InGaAl2O6 (space group Cm), +3% biaxial strain in the (010) plane by DFT (PBE) => calculated band gap 2.40 eV
Hf3ZrO8 (space group I-42m), +2% uniaxial strain along [001] by DFT (PBEsol) => calculated band gap 4.43 eV
high quartz (SiO2) by PBE0@PBE => calculated band gap 8.21 eV; vs measured: SiO2 (P3221): optical gap 9.65 eV (low-loss EELS onset)
Cd2MnO4 (space group Fmmm) by revPBE => calculated band gap 0.00 eV
Cs3KRb2Cl3Br3 (space group Cmm2, orthorhombic) by PW91 => calculated band gap 4.13 eV
KScHf2O6 (space group Amm2, orthorhombic) by DFT (LDA) => calculated band gap 3.35 eV
WMoTe4 (space group P-6m2), +1% biaxial strain in the (0001) plane by HSE06@PBE => calculated band gap 1.10 eV
Ta2O5 (space group Pbam, orthorhombic) by AM05 => calculated band gap 2.89 eV; vs measured: Ta2O5 (phase not stated): band gap 4.0 eV (approximate)